Computed values

compound & symmetry & system & measured & method & remark & result \\
\hline
BaSnS2 (010) & P21/c, No. 14 & film thickness 12.0 Å & - & r²SCAN & doubtful: it includes the strain energy of another functional's geometry & surface energy 0.24 J/m² \\
orthorhombic GeS & Pnma & sheet, 1 layer & - & PET-OMat-S (machine-learned potential) & doubtful: it includes the strain energy of another functional's geometry & formation energy -0.24 eV per atom \\
SbGaSe2Te & R3m, No. 160 & ultrathin sheet, 1-layer & - & optB88-vdW & doubtful: it includes the strain energy of another functional's geometry & formation energy -0.20 eV per atom \\
ordered Sn0.5Ge0.5O2 (001) & P-421m, No. 113 & film thickness 18.3 Å & - & GGA-PBEsol & - & mean distance to the nearest neighbour 1.935 Å; distance between the film's outermost nuclei 16.93 Å; shortest distance between two atoms 1.879 Å \\
HfNbO4 (010) & Pmmn, No. 59 & film thickness 7.2 Å & - & GGA-PBE & - & ionization energy 3.31 eV \\
La3TiAl2O9 & P-3m1, No. 164 & - & - & SevenNet-0 (machine-learned potential) & - & transverse speed of sound in a polycrystal 3.330 km/s; elastic Debye temperature 491.8 K \\
BiSb3Se3Te3 & Cm, No. 8 & - & - & rev-vdW-DF2 & - & volume 30.3 Å³ per atom \\
NaHg2 & - & thin (10-10)-oriented layer, ca. 14 Å thick, outermost mercury exchanged for aluminum & - & revPBE & - & theoretical band gap 0.00 eV \\
B20 NiSi & P213 & (001) surface, 8.9 Å film & - & LDA & doubtful: it includes the strain energy of another functional's geometry & surface energy 1.18 J/m² \\
TiTaC2 (110) & P4/mmm, No. 123 & film thickness 6.6 Å & - & r²SCAN & - & surface energy 1.68 J/m² \\
ordered Al0.5Ga0.5P & P-4m2, No. 115 & - & - & PBEsol+D3(BJ) & - & volume 20.1 Å³ per atom \\
FeSb2 (010) & Pnnm, No. 58 & film thickness 6.5 Å & bulk FeSb2 (Pnnm): band gap = 0.05 eV & WC & - & theoretical band gap 0.00 eV \\
Janus PtSSe & P3m1 & - & - & SevenNet-0 (machine-learned potential) & doubtful: it includes the strain energy of another functional's geometry & formation energy -0.31 eV per atom \\
hcp Ag & P63/mmc & (0001) surface, 7.2 Å film & - & LDA & doubtful & density of states within about 0.2 eV of the Fermi level 0.308 states/eV per atom \\
beta-AlGaO3 & - & - & - & PET-OMAD-S (machine-learned potential) & - & energy of mixing from Ga2O3 and Al2O3 in the C2/m structure 24.74 meV/atom \\
ordered Si0.5Ge0.5 & Imm2, No. 44 & Sb-on-Ge substitution, +1.2% biaxial strain in the (110) plane, 1/16 doping & - & PET-OMat-S (machine-learned potential) & - & substitution energy 0.75 eV \\
HfZrNbN3 & P21/m, No. 11 & - & - & MACE-MPA-0 (machine-learned potential) & - & lowest optical phonon at the zone centre (negative if imaginary) 90.28 cm⁻¹ \\
Ta2VC3 (010) & C2/c, No. 15 & film thickness 4.6 Å & - & GGA-PBE & - & work function 4.25 eV \\
anatase HfO2 (110) & - & film thickness 5.6 Å & - & GGA-PBEsol & - & ionization energy 6.74 eV \\
Hf4PtS8Se2 & - & sheet & - & RPBE & - & ionization energy 6.03 eV \\
Mg3SbAs & Cmme & - & - & r²SCAN & - & volume 26.0 Å³ per atom \\
ordered Cd0.5Zn0.5Se (11-20) & R3m, No. 160 & film thickness 4.1 Å & - & r²SCAN & - & surface energy 0.29 J/m² \\
Ge (001) & - & 5.8 Å slab, dangling bonds saturated with H & - & GGA-PBE & - & electron affinity 3.41 eV \\
B1 VC & - & - & volume = 9.14 Å³/atom (diffraction) & GGA-PBEsol & - & volume 8.8 Å³ per atom \\
Ta2W2CN & P2/m & neutral Ta interstitial, 24-atom cell & - & GGA-PBEsol & - & density of states within about 0.4 eV of the Fermi level 0.474 states/eV per atom \\
Sr2AsH & P4/mmm, No. 123 & - & - & GGA-PBE & - & density of states within about 0.4 eV of the Fermi level 0.058 states/eV per atom \\
Ga5Al2As7 & Cm, No. 8 & - & - & PBE+D3(BJ) & - & theoretical widest gap near the Fermi level 0.657 eV; theoretical gap between filled and empty levels 0.657 eV \\
SnPb3S4 & Pm-3m, No. 221 & - & - & r²SCAN & - & volume 26.2 Å³ per atom \\
Nb3WC4 & Pm-3m, No. 221 & - & - & GGA-PBEsol & - & density of states within about 0.4 eV of the Fermi level 0.396 states/eV per atom \\
ordered In0.5Ga0.5Se0.5Te0.5 & - & neutral vacancy on the Se sublattice in a sheet, periodic cell with 36 atoms & - & GGA-PBEsol & - & height between the outermost atoms 5.508 Å; mean outward shift of the defect site's first shell of neighbours -0.160 Å; largest shift of a host atom 0.259 Å \\
Mn2CoNi & P4/mmm & (110) surface, 8.1 Å film & - & GGA-PBEsol & - & mean distance to the nearest neighbour 2.388 Å; distance between the film's outermost nuclei 6.110 Å; shortest distance between two atoms 2.311 Å \\
GaAl2P3 & Imm2, No. 44 & - & - & PET-OMAD-S (machine-learned potential) & - & formation energy -0.51 eV per atom \\